DFT results

Q: What does r2SCAN+rVV10 give for monoclinic AsSe₂ (C2)?
A: The density is 4.87 g/cm³, the energy above competing phases is 15 meV/atom and the cohesive energy is 2.92 eV/atom.

Task: estimate the DFT (r2SCAN) result for tetragonal Cu₃S₂ (P-42₁m).
Answer: formation energy -0.27 eV/atom

Task: estimate the r2SCAN+rVV10 result for the (101) facet of tetragonal CuHgZnAlTe₄ (I-4).
Answer: surface energy 0.47 J/m2

Task: estimate the DFT (r2SCAN) result for Ca3SbN (P63/mmc).
Answer: density 3.53 g/cm³ and cohesive energy 3.95 eV/atom

Task: estimate the DFT (LDA) result for the (211) surface of LaPt2Au3 (Imm2).
Answer: surface energy 1.56 J/m2

Q: What does DFT (r2SCAN) give for tetragonal RhIrP (P4/nmm)?
A: The density is 12.81 g/cm³, the energy above competing phases is -3 meV/atom, the cohesive energy is 5.98 eV/atom and the states at Fermi level is 0.27 per eV per atom.

Task: estimate the DFT (r2SCAN) result for orthorhombic ordered RhGe₀.₅Si₀.₅ (Pmc2₁).
Answer: computed band gap 0.00 eV

Task: estimate the hybrid DFT (HSE06) result for rhombohedral NaTi₂(PO₄)₃ (sodium titanium phosphate) (R-3c).
Answer: computed least direct gap 4.38 eV, density 2.94 g/cm³ and energy above competing phases -41 meV/atom

Task: estimate the r2SCAN+rVV10 result for orthorhombic MgBe₃Po₂Te₂ (Pmm2).
Answer: bulk modulus 50 GPa

Task: estimate the DFT (r2SCAN) result for ThRu (Pm-3m).
Answer: formation energy -0.33 eV/atom
In the lab, ThRu (orthorhombic, Cmcm) shows a formation enthalpy of -121.8 kJ/mol (298 K).

Task: estimate the DFT (r2SCAN) result for cubic Ni₂₀Sn₂GeB₆ (Fm-3m).
Answer: net magnetic moment 0.00 μB/atom

Task: estimate the r2SCAN+rVV10 result for cubic CdSe (cadmium selenide) (Pa-3).
Answer: net magnetic moment 0.00 μB/atom

Q: What does r2SCAN+rVV10 give for monoclinic Y₄PoTe₅ (Cm)?
A: The formation energy is -1.63 eV/atom.

Q: What does r2SCAN+rVV10 give for tetragonal LiBaTeF (P4/nmm)?
A: The volume is 24.3 Å³/atom.

Q: What does r2SCAN+U give for tetragonal Ba₂BiCoO₆ (I4/mmm)?
A: The net magnetic moment is 0.00 μB/atom.

Q: What does DFT (r2SCAN) give for MgSeO3 (C2/c)?
A: The volume is 13.7 Å³/atom.

Task: estimate the DFT (r2SCAN) result for orthorhombic AuVO₃ (Pbcm).
Answer: shear modulus 10 GPa and Young's modulus 25 GPa

Task: estimate the r2SCAN+rVV10 result for AgMgSeI (Pca21).
Answer: volume 29.9 Å³/atom

Task: estimate the DFT (r2SCAN) result for Co3Ni12Bi (P4/mmm).
Answer: largest atomic moment 2.10 μB, magnetisation 0.88 T, size of the spin polarisation at Fermi level 73 % and lead of parallel spins over the best other order 18 meV per magnetic atom

Task: estimate the DFT (r2SCAN) result for hexagonal Zr₃Fe₃SiP₂ (P-62m).
Answer: bulk modulus 162 GPa

Task: estimate the DFT (r2SCAN) result for cubic LaNiSi (P2₁3).
Answer: formation energy -0.76 eV/atom

Task: estimate the DFT (r2SCAN) result for the (001) surface of TlLu7Ge4O20 (P1).
Answer: surface energy 0.72 J/m2

Task: estimate the a fit to the RPA's screening (on r2SCAN's bands) result for monoclinic ordered Ba₀.₅Ca₀.₅H₂ (P2₁/c).
Answer: inverse range of the screening 1.22 Å⁻¹

Task: estimate the r2SCAN+rVV10 result for rhombohedral CoGaS₃ (R3m).
Answer: net magnetic moment 0.00 μB/atom

Q: What does hybrid DFT (HSE06) give for monoclinic Sr₂CaWO₆ (P2₁/c) (remark: without LO-TO splitting)?
A: The highest zone-center phonon frequency is 832 cm-1.
In experiments on Sr2CaWO6 (P21/c), the highest zone-centre phonon is 818 cm⁻¹ (powder, Raman).

Task: estimate the DFT (r2SCAN) result for monoclinic RbNaLiTlF₆ (C2/c).
Answer: depth of the self-trapped electron's level 3.47 eV, electron self-trapping energy 1.50 eV and self-trapping energy of an electron on a metal or metalloid 1.50 eV

Task: estimate the DFT (r2SCAN) result for Co2AlSb (I4/mmm).
Answer: net magnetic moment 0.00 μB/atom

Q: What does r2SCAN+rVV10 give for orthorhombic Ta₄HgSe (Pmma)?
A: The net magnetic moment is 0.00 μB/atom.

Task: estimate the r2SCAN+rVV10 result for monoclinic ordered Mg₀.₇₅Cd₁.₂₅HfO₄ (C2).
Answer: computed least direct gap 2.72 eV

Task: estimate the G0W0 from r2SCAN, before the exciton result for chalcopyrite BeGeAs₂.
Answer: computed band gap by G0W0, before the exciton 1.52 eV

Task: estimate the hybrid DFT (HSE06) result for orthorhombic ordered Mg₀.₂₅Cd₀.₇₅S (Cmcm).
Answer: computed least direct gap 2.83 eV and computed band gap with spin-orbit coupling 2.81 eV

Task: estimate the DFT (r2SCAN) result for cubic HfFe (Pm-3m).
Answer: largest atomic moment 0.92 μB, magnetisation 0.00 T, size of the spin polarisation at Fermi level 0.00 % and lead of parallel spins over the best other order -14 meV per magnetic atom